Calculated properties

Within r2SCAN, orthorhombic F₃Ni₂O₉V₄ in #38 is found to have a net magnetization of 0.4 μ_B/atom. orthorhombic NbS₄V in #65 ((001) in-plane biaxial strain of +3%) was studied in PBE, where its net magnetization equals 0.2 μ_B/atom. Within HSE06, calcite-type BCrO₃ is found to have a net magnetization of 0.6 μ_B/atom. In the lab, unstrained Mo2N (fcc, Fm-3m) shows a density of 9.46 g/cm³. rhombohedral Mo₂N in #166 (uniaxial [0001] strain of +0.75%) was studied in PBEsol, where its cell parameter a equals 2.865 Å, its c-axis lattice parameter equals 14.88 Å, its volumetric mass density equals 9.701 g cm⁻³, its average nearest-neighbor distance equals 2.129 Å, its minimum first-shell coordination distance d_min of Mo equals 2.129 Å and its longest Mo–neighbour distance in the first coordination sphere equals 2.129 Å. hexagonal CuNi in #187 was studied in vdW-DF-C09 (remark: doubtful: it includes the strain energy of another functional's geometry), where its E_f equals 0.0 eV/atom. tetragonal BiF₆K in #132 (at 2 GPa) was studied in PBEsol, where its cell parameter a equals 5.317 Å, its c-axis lattice parameter equals 9.304 Å, its volumetric mass density equals 4.571 g cm⁻³, its average nearest-neighbor distance equals 2.072 Å, its minimum first-shell coordination distance d_min of F equals 2.006 Å and its longest F–neighbour distance in the first coordination sphere equals 2.026 Å. Within PBEsol, Nb4CN3 in P-3m1 (-2.4% biaxial strain in the (11-20) plane, other dimensions held) is found to have a N(E) within ~0.2 eV of E_F of 0.285 states/eV per atom, a strain energy of 33.41 meV/atom and a half-trace of the in-plane stress tensor (compression negative) of -21.86 GPa. Experiment gives TiO2 (phase not stated) a band gap of 3.0 eV (bulk). Within LDA, TiO2 in P42/nmc is found to have a calculated energy gap of 2.4 eV. tetragonal ordered In₀.₅Ga₀.₅N in #115 ((001) in-plane biaxial strain of +0.5%) was studied in GFN1-xTB (tight binding), where its frequency of the lowest Γ-point optical mode (negative values denote imaginary frequencies) equals 103.2 1/cm. Experiment gives O3SrTi (Pm-3m) an electron mass of 1.5 mₑ (a cyclotron mass, at a low temperature, by quantum oscillations, on electron-doped single crystals). Within PBE, tetragonal O₃SrTi in #99 ((001) in-plane biaxial strain of +0.8%) is found to have an electron effective mass of 0.58 m₀. Within PET-OMAD-S (machine-learned potential), half-Heusler MgAuSn in F-43m (+1.2% uniaxial strain along [110]) is found to have a strain energy of 0.825 meV/atom and a uniaxial stress (+ tensile, − compressive) of 1.009 GPa. Within PET-OMat-S (machine-learned potential), rhombohedral AsGaInN in #160 is found to have a c44 of 29.33 GPa, a polycrystalline Poisson's ratio ν (Hill average) of 0.283, a calculated Vickers hardness (empirical relation) of 6.105 GPa, a longitudinal wave speed c_L in a polycrystal of 4.811 km s⁻¹, a transverse wave speed c_T in a polycrystalline solid of 2.646 km s⁻¹ and a Debye temperature Θ_D from the average sound velocity of 325.3 K. A two-dimensional crystal of PtSSe (biaxially strained in plane by +2%) was studied in PBE, where its conduction band minimum below the vacuum level equals 4.5 eV. trigonal BiGaN₃Y in #156 was studied in LDA, where its volumetric mass density equals 8.667 g cm⁻³, its average nearest-neighbor distance equals 2.296 Å, its cell parameter a equals 3.342 Å, its c-axis lattice parameter equals 8.113 Å and its Bi-site bond length averaged over the 6 nearest neighbours equals 2.519 Å. tetragonal HfO₆SnSr₂ in #87 (at 6 GPa) was studied in r2SCAN (remark: doubtful), where its hole effective mass (harmonic mean over directions) equals 2.059 m₀. Experiment gives Ag (Fm-3m) a volume of 17.05 Å³/atom (293 K, diffraction). Ag in Fm-3m was studied in PBEsol, where its volume per atom equals 17 Å^3/atom. Within rev-vdW-DF2, hexagonal AsB in #187 is found to have an E_f of 0.4 eV/atom. Experimentally, Ga (Cmce) has a volume of 19.59 Å³/atom (diffraction). Within PBEsol, Ga in Cmce is found to have a volume per atom of 19 Å^3/atom. Within PBEsol0, Ag5Cl4Br in I4/mmm is found to have a calculated energy gap of 2.5 eV. Within PET-OMat-S (machine-learned potential), a two-dimensional crystal of ordered PbS₀.₅Se₀.₅ is found to have a frequency of the lowest Γ-point optical mode (negative values denote imaginary frequencies) of 32.36 1/cm. Within PBE, orthorhombic S₄SnV in #74 is found to have an E_f of -0.5 eV/atom. Within PET-OMat-S (machine-learned potential), rhombohedral CHfNV in #160 (uniaxial [11̄00] strain of +2%) is found to have a strain energy of 4.739 meV/atom and a uniaxial stress (+ tensile, − compressive) of 7.202 GPa. Within MACE-MPA-0+D3(BJ) (machine-learned potential), rhombohedral AlB₅N₆ in #155 (uniaxial [112̄0] strain of -1.6%) (remark: doubtful: it relaxed to a cell whose proportions differ from the given one's by over 8%) is found to have a volume per atom of 11 Å^3/atom. Co3Au3Sn2 in R-3m was studied in PBEsol, where its net magnetization equals 0.4 μ_B/atom. monoclinic Co₃PtRu₂Ta₂ in #12 was studied in PBEsol, where its volumetric mass density equals 14.67 g cm⁻³, its average nearest-neighbor distance equals 2.632 Å, its cell parameter a equals 9.061 Å, its b lattice parameter equals 5.362 Å, its c-axis lattice parameter equals 5.333 Å and its β (conventional cell) equals 125.1 °. Within vdW-DF-cx, orthorhombic InN₈Sc₆Y in #65 ((001) in-plane biaxial strain of +3%) is found to have an electron effective mass of 0.26 m₀. Measurements on IK (Fm-3m) find a static permittivity of 4.94 (NaCl structure). Within PBE, NaCl-type IK is found to have a static dielectric constant κ of 6. Within AM05, Al4SbP3 in P-43m is found to have a volume per atom of 23 Å^3/atom. trigonal AsIn₃P₂ in #156 was studied in r2SCAN, where its E_f equals -0.4 eV/atom. Within r2SCAN, PdNiGeSi in Pm (at 6 GPa) is found to have a longest Ge–neighbour distance in the first coordination sphere of 2.764 Å and a volumetric change of -3.476 %. Within PBEsol, hexagonal GePd₆Si₂ in #174 ((0001) in-plane biaxial strain of -3%) is found to have a volume per atom of 14 Å^3/atom. Within PBE, cubic C₆Ni₂₀Sn₃ in #225 is found to have a volume per atom of 10 Å^3/atom.